Calculated properties

## γ-TiAl (P4/mmm)
r2SCAN results
incompressibility: 115 GPa
measured: TiAl (γ, P4/mmm): bulk modulus 111 GPa

## skutterudite Os4LaSb12
LAK results
longitudinal sound speed: 4.36 km s⁻¹
speed of sound (shear): 2.53 km s⁻¹
TD: 283 K
measured: Debye temperature 270 K (single crystal, calorimetric, relaxation calorimetry)

## Cu2CoSnS4 (I-42m)
PBEsol results
ΔEf: -0.33 eV atom⁻¹

## chalcopyrite ZnSiP2 (I-42d)
HSEsol results
volume per atom: 18.7 Å³ per atom

## hexagonal LaBr3
LAK results
volume per atom: 32.8 Å³ per atom
measured: volume 30.98 Å³/atom (diffraction)

## α-MgH2 (P4_2/mnm, tetragonal)
PET-MAD (a learned potential that was trained on r²SCAN), at its own relaxed structure and not DFT's results
volume per atom: 10.0 Å³ per atom
measured: volume 10.27 Å³/atom (diffraction)

## Al2Gd (Fd-3m, cubic)
revPBE results
elastic stiffness coefficient c33: 156 GPa
elastic stiffness coefficient c44: 55.9 GPa
elastic stiffness coefficient c66: 55.9 GPa
measured: C44 64.61 GPa (4 K, measured elastic constants)

## antifluorite K2S
rev-vdW-DF2 results
volume per atom: 33.4 Å³ per atom
measured: volume 33.65 Å³/atom (diffraction)

## C15 Rh2Lu
PET-OMat (a learned potential that was trained on PBE), at its own relaxed structure and not DFT's results
volume per atom: 17.3 Å³ per atom
measured: volume 16.99 Å³/atom (diffraction)

## Ti3GeC2 MAX phase
PET-OMAD, Reuss's bound at 300 K, on a structure that the potential relaxed and DFT didn't results
incompressibility: 166 GPa
measured: bulk modulus 169 GPa (sound velocities)

## mullite-type Fe4Bi2O9
optB86b-vdW results
a-axis length: 7.956 Å
length of lattice vector b: 8.484 Å
unit-cell edge length c: 5.965 Å
measured: a = 7.975, b = 8.441, c = 6.004 Å (orthorhombic Pbam, 200 K, neutron powder diffraction, on the paper's own axes)

## chalcopyrite GaCuS2
revPBE+D3 results
clamped-ion dielectric permittivity ε(∞): 8.25
measured: electronic permittivity 6.15 (chalcopyrite)

## rhombohedral TiF3
HSEsol results
ΔEf: -3.66 eV atom⁻¹
measured: formation enthalpy -1436.2 kJ/mol (298 K)

## ZnY2BaO5 (Pnma, orthorhombic)
HSE06+D3 results
total (electronic + ionic) dielectric constant: 17.9
measured: static permittivity 15.4 (ceramic, microwave frequency)

## La5Ge3 (P6_3/mcm, hexagonal)
r²SCAN+rVV10 results
ΔEf: -0.82 eV atom⁻¹

## TaTlS3 (Pnma, orthorhombic), at the r2SCAN geometry
an optimally tuned hybrid with spin-orbit coupling results
theoretical band gap: 1.17 eV
measured: optical gap 0.78 eV (at an unstated temperature)

## BiSeI (Pnma, orthorhombic), r2SCAN+rVV10 optimized structure
G0W0 and the Wannier-Mott model, for the lowest exciton, which may be dark or indirect results
remark: with the binding by the Wannier–Mott model
theoretical optical (excitonic) gap: 2.29 eV
measured: band gap 1.31 eV (single crystal, optical measurement)

## green phase CuTm2BaO5
HSEsol results
remark: 4f levels left out
theoretical band gap: 3.70 eV

## FeCaSi2O6 (C2/c, monoclinic)
PBE0 results
aggregate shear modulus: 48.1 GPa
Young's modulus (isotropic average): 126 GPa
Poisson's ratio (polycrystalline average): 0.307
elastic stiffness coefficient c11: 200 GPa
elastic stiffness coefficient c12: 79.9 GPa
elastic stiffness coefficient c13: 62.3 GPa
measured: shear modulus 61 GPa (hedenbergite, single crystal, 298 K, isotropic aggregate value)

## Mo2FeRbO8 (P-3m1, trigonal)
LAK results
net magnetization: 0.42 Bohr magnetons per atom

## pyrite-type MnSe2 (Pa-3)
PBE+U results
Mn spin magnetic moment ms: 4.51 Bohr magnetons
measured: ordered moment 5 μB (cubic, for Mn, 4.2 K)

## L12 AlZr3
optB88-vdW results
incompressibility: 102 GPa

## rock salt SmTe, 4f electrons treated as valence
LDA results
net magnetization: 2.96 Bohr magnetons per atom

## half-Heusler SnPdHf (F-43m, cubic)
OFR2 results
volume per atom: 20.7 Å³ per atom
measured: volume 20.83 Å³/atom (diffraction)

## natisite-type TiLi2GeO5
LDA results
theoretical lowest direct bandgap: 3.96 eV

## VDyO4 (I4_1/amd, tetragonal)
rev-vdW-DF2 results
remark: 4f levels left out
theoretical band gap: 2.88 eV
measured: band gap 3.65 eV (powder, diffuse reflectance)

## V4Ba2Te3O18 (C2/c, monoclinic), at the r2SCAN geometry
HSE06 results
theoretical band gap: 4.20 eV

## Fe2B2O5 (P-1)
revPBE results
a-axis length: 3.184 Å
length of lattice vector b: 6.603 Å
unit-cell edge length c: 9.028 Å
lattice angle α: 103.40 deg
unit-cell angle β: 88.91 deg
unit-cell parameter γ: 93.88 deg
measured: a = 3.239, b = 6.168, c = 9.387 Å (single crystal, single-crystal X-ray diffraction, on the paper's own axes)

## ZrSi2 (Cmcm, orthorhombic)
r²SCAN0 results
volume per atom: 16.5 Å³ per atom
measured: volume 16.79 Å³/atom (diffraction)

## ZrCuRbSe3 (Cmcm, orthorhombic)
PBE results
a-axis length: 3.926 Å
length of lattice vector b: 15.601 Å
unit-cell edge length c: 10.249 Å
measured: a = 3.895 Å (single crystal, 293 K, single-crystal X-ray diffraction, on the paper's own axes)

## CrSc3O6 (R-3, rhombohedral)
HSE06+D3 results
ΔEf: -3.47 eV atom⁻¹

## ZnCs2Ge3Se8 (P2_12_12_1, orthorhombic)
revPBE results
remark: it relaxed far from the starting structure
volume per atom: 38.2 Å³ per atom
measured: volume 30.14 Å³/atom (293 K, diffraction)